Calculated properties

Crystal; Symmetry; Theory; Volume [Å³/atom]; lab value
MoNbGe; Pnma, #62; DFT-r2SCAN; 16.1; -
GaZn3Sc4; R-3m, #166; DFT-r2SCAN; 18.5; -
barium cerium niobate; C2/m, #12; r²SCAN+U; 16.0; -
FrTl4Br5; Immm; r²SCAN+rVV10; 38.6; -
NH5VBP2O9; P21/c, #14; r²SCAN+U; 9.8; -
AcSr2KSe4; P2/m, #10; r²SCAN+rVV10; 31.6; -
TiBr2Cl; Amm2, #38; r²SCAN+U+rVV10; 27.7; -
Pd2CuZn3Al3; P-62m; DFT-r2SCAN; 14.2; -
CuRhLa4; P21/m, #11; DFT-r2SCAN; 29.8; -
KCuHfSe2S; Cmcm; DFT-r2SCAN; 22.8; -
Sn2La5Ge; Pbam, #55; DFT-r2SCAN; 33.5; -
PuAg2Cl6; P21/c, #14; r²SCAN+rVV10; 25.6; -
NiHgCsF6; Imma, #74; r²SCAN+U; 16.1; -
SnAu3Sr2Ge4; P-4m2, #115; DFT-r2SCAN; 22.5; -
VTl2KO4; Pmn21, #31; r²SCAN+rVV10; 20.2; -
Hf2TiNi4Sb4; I-42m; DFT-r2SCAN; 19.3; -
CsCo(SeO4)2; P-1; r²SCAN+U; 16.4; -
IrNi5Co6; Cmmm, #65; DFT-r2SCAN; 11.0; -
ScZrTi2As2; I4mm; DFT-r2SCAN; 17.8; -
CaAu4Bi; F-43m; DFT-r2SCAN; 21.3; -
GaPdZnO4; C2/m, #12; DFT-r2SCAN; 11.0; -
SnTmCsCl6; P312, #149; r²SCAN+rVV10; 35.9; -
ZnPdBa; P-6m2, #187; DFT-r2SCAN; 26.6; -
GaZn2Rh3; Cmmm, #65; DFT-r2SCAN; 13.3; -
silver tellurite; P21/c, #14; DFT-r2SCAN; 15.3; volume = 15.13 Å³/atom (diffraction)
orthorhombic europium manganite; -; r²SCAN+U; 11.4; volume = 11.67 Å³/atom (diffraction)
Gd5Pb3; P63/mcm; DFT-r2SCAN; 30.6; -
AuTi4SiC2; P-6m2, #187; DFT-r2SCAN; 13.3; -
Al2RuNi9; P4/mmm, #123; DFT-r2SCAN; 11.2; -
C5H2F2N2O3; P21/c, #14; r²SCAN+rVV10; 10.5; volume = 11.48 Å³/atom (295 K, diffraction)
CsHP2O6; P-1, #2; DFT-r2SCAN; 16.0; -
Li4HI5; Cm, #8; r²SCAN+rVV10; 31.2; -